Calculated properties

r2SCAN predicts that a neutral Mg vacancy in CaMg2N2 in P-3m1 has a M_tot(with vacancy) − M_tot(pristine) of 1.82 μB.
r2SCAN+rVV10 predicts that Au1 Br4 Tl1 in #15 has a ρ of 6.43 g cm⁻³, a signed distance to the hull of all other phases (positive above) of -26 meV per atom and a crystal binding energy relative to isolated atoms of 2.50 eV per atom.
r2SCAN gives Ag1 Al1 Cr4 Se8 in #216 a shear elastic modulus of 31 GPa and an E of 81 GPa.
r2SCAN predicts that Ac3 Co1 O6 in #36 has a lowest zone-center optical phonon frequency of 55 cm-1.
r2SCAN gives MgS2O7 in P-1 a ρ of 2.46 g cm⁻³, a signed distance to the hull of all other phases (positive above) of -72 meV per atom and a crystal binding energy relative to isolated atoms of 4.54 eV per atom.
HSE06 gives Ag16 Ge8 Mg7 O32 Zn1 in #82 a computed electronic band gap of 1.9 eV.
HSE06 predicts that C1 Er2 O1 in #166 (remark: 4f levels left out) has a computed electronic band gap of 0.3 eV.
r2SCAN+rVV10 gives a (010)-oriented Bi7 Br8 Rh1 surface in #14 a surface energy of 0.1 J/m².
an optimally tuned hybrid with spin-orbit coupling predicts that Ca1 O3 Sn1 in #62 has a computed electronic band gap of 5.1 eV. In experiments on it, the band gap is 4.6 eV (powder, diffuse reflectance).
r2SCAN predicts that Cs1 Ge1 S5 Ta1 in #2 has an E_form of -1.0 eV per atom.
MS2 gives Cu1 Pt6 Sn1 in #225 a ρ of 18.57 g cm⁻³ and an electronic DOS g(EF) of 0.84 per eV per atom.
a fit to the RPA's screening (on r2SCAN's bands) gives Mg3 Te4 Zn1 in #121 a range-separation parameter μ of 1.11 Å⁻¹.